HSE06 hybrid DFT gives tetragonal Mg₄CaO₅ (I4/m) a theoretical band gap of 6.0 eV. HSE06+D3 predicts that hexagonal In₂CaP₂ (P-6m2) has a volume of 24 Å³ per atom. Experiment gives In2CaP2 (P63/mmc) a volume of 24.39 Å³/atom (90 K, diffraction).